{"compound": "HfZr2S2Se2Te2", "space_group": "C2, no. 5", "method": "r2SCAN+rVV10", "computed E_gap [eV]": 0.41}
{"compound": "(001)-oriented rutile titanium(IV) oxide surface", "space_group": "P4_2/mnm, no. 136", "system": "8.8 Å thick film", "method": "r2SCAN meta-GGA", "computed E_gap [eV]": 2.93, "lab value": "bulk TiO2 (rutile, P42/mnm): band gap 3.0 eV"}
{"compound": "wurtzite GaAs", "space_group": "P63mc", "system": "(11-20) surface, 8.0 Å film", "method": "HSE06@PBE", "computed E_gap [eV]": 1.99, "lab value": "bulk GaAs (zincblende, F-43m): band gap 1.42 eV (300 K, spectroscopic ellipsometry)"}
{"compound": "GeSiO4", "space_group": "P-421m", "system": "(001) surface, 5.6 Å film", "method": "PBE+D3", "computed E_gap [eV]": 2.73}
{"compound": "Si (elemental silicon)", "method": "HSE06 hybrid DFT", "computed E_gap [eV]": 1.16, "lab value": "band gap 1.12 eV (diamond cubic, 300 K, absorptance spectroscopy with Tauc analysis)"}
{"compound": "γ-indium(II) selenide", "space_group": "R3m, no. 160", "system": "sheet, 2L", "method": "HSE06@PBE", "computed E_gap [eV]": 1.61, "lab value": "InSe (R3m): band gap 1.48 eV (nanostructure, 5 layers, 300 K, Photoluminescence)"}
{"compound": "Ga2Sc3N5", "space_group": "C2/m", "method": "DFT (PBEsol)", "computed E_gap [eV]": 1.05}
{"compound": "Cd2P3I", "space_group": "C2/c", "system": "(001) surface, 7.4 Å film", "method": "PBE+D3(BJ)", "computed E_gap [eV]": 0.24, "lab value": "bulk Cd2P3I (C2/c): band gap 1.74 eV (powder)"}
{"compound": "ordered Ba0.5Ca0.5Al2Ga2", "space_group": "Cmmm, no. 65", "method": "rSCAN", "computed E_gap [eV]": 0.00}
{"compound": "(110)-oriented ordered Mg0.75Zn0.25O surface", "space_group": "P4/mmm, no. 123", "system": "4.2 Å thick film", "method": "HSEsol", "computed E_gap [eV]": 3.86}
{"compound": "ordered Hf0.5Zr0.5SSe", "space_group": "Cm, no. 8", "system": "sheet, 2L", "method": "HSE06@PBE", "computed E_gap [eV]": 1.36}
{"compound": "(11-20)-oriented In3NPAs surface", "space_group": "P3m1, no. 156", "system": "4.0 Å thick film", "method": "r2SCAN+rVV10", "computed E_gap [eV]": 1.87}
{"compound": "(110)-oriented zinc blende Si0.5Ge0.5 surface", "system": "H-capped slab of thickness 7.8 Å", "method": "r2SCAN+rVV10", "computed E_gap [eV]": 1.44, "lab value": "Si0.5Ge0.5 (alloy, amorphous): optical gap 1.43 eV (film, hydrogenated a-Si,Ge:H, about 50 at.% Ge, magnetron sputtered, Tauc plot)"}
{"compound": "(11-20)-oriented La2AgCuSi2 surface", "space_group": "P-6m2, no. 187", "system": "8.5 Å thick film", "method": "RPBE", "computed E_gap [eV]": 0.00}
{"compound": "Hf2SiGeO8", "space_group": "C222", "method": "PBE0@PBE", "computed E_gap [eV]": 5.71}
{"compound": "(001)-oriented Ti2NbN3 surface", "space_group": "I4/mmm, no. 139", "system": "19.2 Å thick film", "method": "r2SCAN meta-GGA", "computed E_gap [eV]": 0.00}
{"compound": "K2PdC2", "space_group": "P-3m1", "method": "HSE06@PBE", "computed E_gap [eV]": 2.37, "lab value": "optical gap 2.55 eV (at the absorption edge's inflection point, at an unstated temperature, by diffuse reflectance, on a powder)"}
{"compound": "In2O3 (diindium trioxide)", "space_group": "P3_121, no. 152", "method": "DFT (PBE)", "computed E_gap [eV]": 0.37, "lab value": "In2O3 (Ia-3): band gap 2.8 eV (indirect)"}
{"compound": "Cd12Se9Te2S", "space_group": "Cm", "method": "SCAN", "computed E_gap [eV]": 0.96}
{"compound": "Cu", "space_group": "Fm-3m", "system": "(110) surface, 6.2 Å film", "method": "DFT (PBE)", "computed E_gap [eV]": 0.00, "lab value": "bulk Cu (Fm-3m): band gap 0 eV (a metal, no gap)"}
{"compound": "1T-hafnium(IV) selenide", "system": "sheet, 4L", "method": "DFT-LDA", "computed E_gap [eV]": 0.22, "lab value": "bulk HfSe2 (P-3m1): band gap 1.1 eV"}
{"compound": "(001)-oriented epsilon-iron monosilicide surface", "system": "6.7 Å thick film", "method": "DFT (PBE)", "remark": "doubtful", "computed E_gap [eV]": 0.00, "lab value": "bulk FeSi (P213): band gap 0.06 eV (electrical transport)"}
{"compound": "BN (boron nitride)", "space_group": "Fmm2, no. 42", "method": "HSE06@PBE", "computed E_gap [eV]": 4.61, "lab value": "BN (hexagonal, P63/mmc): band gap 6.4 eV (approximate)"}
{"compound": "(010)-oriented ordered Ga0.8Al0.2As0.8Sb0.2 surface", "space_group": "Cm, no. 8", "system": "8.1 Å thick film", "method": "r2SCAN+rVV10", "computed E_gap [eV]": 1.16}